Mn₂HgSn in Pmmm, +3% equibiaxial strain in (100) by MACE-MPA-0 (machine-learned potential) => atomic volume 18.8 A^3/atom
AuInSn in F4̄3m by PET-OMat-S (machine-learned potential) => ΔEf -0.19 eV atom⁻¹
W₃GeSi₅ in Fmm2, pressure: 2.5 GPa by DFT-PBE (remark: doubtful) => density of states within about 0.2 eV of the Fermi energy 0.101 states/eV per atom
ScCl in R3̄m by r2SCAN+rVV10 => density of states within about 0.2 eV of the Fermi energy 1.553 states/eV per atom, average vF 1.148 10⁵ m/s
4H-SiC in P63mc, +3.6% shear strain between [11-20] and [1-100] by DFT (LDA) => energy relative to the unstrained structure 8.121 meV per atom, tangential stress 7.086 GPa
NbSe₂, nanosheet, +1.5% equibiaxial in-plane strain by DFT-PBE => workfunction 5.59 eV
Sc4InB2N7 in Cm, -1% biaxial strain in the (001) plane by DFT-PBE => effective mass of electrons 0.60 m0
alpha-Si₃N₄ in P31c by PBE+D3(BJ) => effective mass of electrons 0.71 m0 [measured: Si3N4 (amorphous): electron mass 0.5 m_e (film, approximate value)]
WAs2 in I4/mmm by MS2 => lowest ω_opt(Γ) (< 0 if imaginary) 123.1 1/cm
CrMoB₈ in C2/m by DFT-PBE => density of states within about 0.2 eV of the Fermi energy 0.107 states/eV per atom
ordered Sc₀.₂₅Ga₀.₂₅Al₀.₅N in Pm, shear strain of +5.4% between the [001] and [010] directions by DFT-r2SCAN => calculated E_gap 3.62 eV
AlB₂N₃ in C2/m by r2SCAN+rVV10 => calculated direct band gap 3.291 eV
ordered Cd₀.₅Mg₀.₅S₀.₅Te₀.₅ in R3m by GLLB-SC => calculated direct band gap 2.022 eV
ordered Cd₀.₇₅Zn₀.₂₅S₀.₇₅Se₀.₂₅ in R3m, +1.6% equibiaxial strain in (101̄0) by DFT-HSE06 => calculated E_gap 2.04 eV
InGa₂Bi₃ in P3m1, +2.25% biaxial strain in (101̄0), no Poisson relaxation by DFT-PBE => density of states within about 0.2 eV of the Fermi energy 0.153 states/eV per atom, energy relative to the unstrained structure 7.538 meV per atom, average of the two in-plane principal stresses (tension taken as positive) 1.614 GPa
Pb₂BiTaO₆ in Pmm2 by HSE06@PBE => calculated direct band gap 2.600 eV
ordered W₀.₂₅Mo₀.₇₅S₂ in Imm2 by GFN1-xTB (tight binding) (remark: doubtful: it relaxed to a cell whose proportions differ from the given one's by over 8%) => atomic volume 17.6 A^3/atom
CdHgSe2 in P-4m2, -4.5% biaxial strain in the (001) plane by DFT-PBE => energy relative to the unstrained structure 16.46 meV per atom, average of the two in-plane principal stresses (tension taken as positive) -1.940 GPa
PbSnSSe in Pmm2, +1.5% shear strain between [010] and [100] by DFT-r2SCAN => energy relative to the unstrained structure 0.307 meV per atom, tangential stress 0.245 GPa
AlGa₅Se₆, nanosheet, -0.75% equibiaxial in-plane strain by DFT-PBE (remark: doubtful) => electron affinity 3.70 eV
Li₂HfN₂ in P3̄m1 by MS2 (remark: without LO-TO splitting) => top zone-centre optical mode 658 1/cm
ordered Mg₀.₅Cd₀.₅Se in P3m1 by DFT-PBE => a 4.315 Å, unit cell dimension c 7.001 Å, ρ_calc 4.334 g/cm³, average distance from each atom to its closest neighbor 2.620 Å
CuIn in R3̄m by revPBE => density of states within about 0.2 eV of the Fermi energy 0.365 states/eV per atom, average vF 11.98 10⁵ m/s
BaSrZr2O6 in P4/mmm, +2.4% uniaxial strain along [001], other dimensions held by DFT-PBEsol => effective mass of electrons 0.49 m0
ordered YAl₂.₅Ga₀.₅N₄ in P4/mmm by DFT-PBEsol => lowest ω_opt(Γ) (< 0 if imaginary) -225.0 1/cm
zinc-blende BP, +1.2% equibiaxial strain in (110) by GFN1-xTB (tight binding) => atomic volume 12.2 A^3/atom [measured: unstrained BP (F-43m): volume 11.68 Å³/atom (diffraction)]
BaSrHf2O6 in P4/mmm, +3% biaxial strain in the (001) plane by DFT-PBEsol => energy relative to the unstrained structure 28.31 meV per atom, average of the two in-plane principal stresses (tension taken as positive) 10.37 GPa
HfVN2 in P4/mmm by AM05 (remark: doubtful: it includes the strain energy of another functional's geometry) => ΔEf -1.58 eV atom⁻¹
Ni₅Zn₄Ga in P4/m, uniaxially strained by -3.6% along [001] by DFT-PBEsol => density of states within about 0.2 eV of the Fermi energy 0.449 states/eV per atom
CoFeC₄ in R3̄m by DFT-PBEsol => density of states within about 0.2 eV of the Fermi energy 0.658 states/eV per atom
InSc₂BN₄ in Cm, -0.75% equibiaxial strain in (010) by r2SCANh => calculated E_gap 1.84 eV
CuZnF3 in Cmcm, at 16 GPa by SevenNet-0 (machine-learned potential) => atomic volume 10.1 A^3/atom